With PBEsol, we obtain for rhombohedral GeSi₃ (R3m, no. 160) an average volume per atom of 20.6 Å³/atom.
Experiment gives ScAg2Al (Fm-3m) a volume of 17.68 Å³/atom (diffraction). Calculations on cubic ScAg₂Al (Fm3̄m, no. 225) with PBEsol yield an average volume per atom of 17.3 Å³/atom.
With PBE+D3(BJ), we obtain for monoclinic B₂NP (Cm, no. 8) (uniaxially strained by +1.5% along [010]) an average volume per atom of 9.7 Å³/atom.
Measurements on YGa6 (P4/nbm) find a volume of 19.07 Å³/atom (diffraction). Calculations on cubic YGa₆ (Pm3̄m, no. 221) with r2SCAN yield an average volume per atom of 28.5 Å³/atom.
When AlSb (F-43m) is measured, the volume is 28.86 Å³/atom (diffraction). Calculations on wurtzite AlSb (P63mc) with PBEsol yield an average volume per atom of 29.1 Å³/atom.
With LDA, we obtain for hexagonal TiWN₂ (P6̄m2, no. 187) an average volume per atom of 9.6 Å³/atom.
As measured, PdMg (Pm-3m) has a volume of 15.78 Å³/atom (diffraction). With EAM (force field), we obtain for CsCl-type PdMg (Pm-3m) an average volume per atom of 18.0 Å³/atom.
As measured, NiSb (P63/mmc) has a volume of 17.22 Å³/atom (diffraction). With LDA, we obtain for breithauptite (NiSb) (P63/mmc) an average volume per atom of 16.6 Å³/atom.
Measurements on Cd (P63/mmc) find a volume of 21.59 Å³/atom (diffraction). Calculations on hcp Cd with PBE yield an average volume per atom of 22.6 Å³/atom.
Experiment gives CeO2 (Fm-3m) a volume of 13.19 Å³/atom (295 K, diffraction). Calculations on ceria (CeO₂) with WC yield an average volume per atom of 13.2 Å³/atom.
With PBEsol+D3, we obtain for NaCl-type CaSe an average volume per atom of 24.9 Å³/atom.
As measured, Au (Fm-3m) has a volume of 16.96 Å³/atom (diffraction). With LDA, we obtain for cubic Au (Fm3̄m, no. 225) an average volume per atom of 16.7 Å³/atom.
In the lab, BAsO4 (I-4) at ambient pressure shows a volume of 11.26 Å³/atom (diffraction). Calculations on cristobalite-type BAsO₄ (I4̄, no. 82) (at 3 GPa) with MS2 yield an average volume per atom of 10.9 Å³/atom.
As measured, BaCl2 (Fm-3m) at ambient pressure has a volume of 32.95 Å³/atom (diffraction). With PBEsol, we obtain for cubic BaCl₂ (at 6 GPa) an average volume per atom of 27.8 Å³/atom.
As measured, TaB2 (P6/mmm) has a volume of 8.90 Å³/atom (diffraction). Calculations on AlB2-type TaB₂ with PET-MAD-S 1.6 (machine-learned potential) yield an average volume per atom of 9.1 Å³/atom.
When ZrN (Fm-3m) is measured, the volume is 11.99 Å³/atom (diffraction). Calculations on ZrN (P63/mmc) with PBE yield an average volume per atom of 12.1 Å³/atom.
In experiments on LiZnP (F-43m), the volume is 16.08 Å³/atom (diffraction). Calculations on Nowotny–Juza LiZnP with PBEsol+D3(BJ) yield an average volume per atom of 14.7 Å³/atom.
With PBE, we obtain for tetragonal ScAlN₂ (P4/mmm, no. 123) (uniaxially strained by -1.5% along [110]) an average volume per atom of 10.1 Å³/atom.
Calculations on trigonal SrCd₂P₂ (P3̄m1, no. 164) with PBEsol yield an average volume per atom of 23.2 Å³/atom.
With PBEsol, we obtain for CsCl-type TaMo an average volume per atom of 16.3 Å³/atom.
Calculations on trigonal SnSi₃ (P3m1, no. 156) with SCAN yield an average volume per atom of 23.3 Å³/atom.
When ZrRu (Pm-3m) is measured, the volume is 17.16 Å³/atom (diffraction). With PBE, we obtain for B2 ZrRu an average volume per atom of 17.6 Å³/atom.
Calculations on Ge3Si (P-4m2) (+1.5% biaxial strain in the (001) plane) with GFN1-xTB (tight binding) yield an average volume per atom of 24.1 Å³/atom.
When unstrained ZnO (P63mc) is measured, the volume is 11.90 Å³/atom (293 K, diffraction). With LDA, we obtain for wurtzite ZnO (P63mc) (+2.25% biaxial strain in the (0001) plane) an average volume per atom of 11.5 Å³/atom.
With PBE+D3, we obtain for cubic CsCdH₃ (Pm3̄m, no. 221) an average volume per atom of 15.9 Å³/atom.
Experiment gives Al (Fm-3m) a volume of 16.60 Å³/atom (diffraction). With r2SCAN, we obtain for cubic Al (Fm3̄m, no. 225) an average volume per atom of 15.9 Å³/atom.
Measurements on CdO (Fm-3m) find a volume of 12.94 Å³/atom (diffraction). With TPSS, we obtain for CdO (Fm-3m) an average volume per atom of 13.3 Å³/atom.
In the lab, unstrained Ta (Im-3m) shows a volume of 18.06 Å³/atom (diffraction). Calculations on cubic Ta (Im3̄m, no. 229) (under biaxial strain of -0.5% in the (001) plane) with PBEsol yield an average volume per atom of 17.6 Å³/atom.
Measurements on unstrained InP (F-43m) find a volume of 25.03 Å³/atom (diffraction). With LDA, we obtain for zinc-blende InP (F4̄3m, no. 216) (uniaxially strained by +2% along [111]) an average volume per atom of 24.9 Å³/atom.
Calculations on cubic MgLi₂In (Fm3̄m, no. 225) with PET-OMAD-S (machine-learned potential) yield an average volume per atom of 18.3 Å³/atom.
In experiments on Mg2SiO4 (Fd-3m) at ambient pressure, the volume is 9.36 Å³/atom (diffraction). With revTPSS, we obtain for spinel Mg₂SiO₄ (at 5 GPa) an average volume per atom of 9.3 Å³/atom.
Calculations on tetragonal B₂AsSb (P4̄m2, no. 115) (at 8 GPa) with r2SCAN yield an average volume per atom of 15.0 Å³/atom.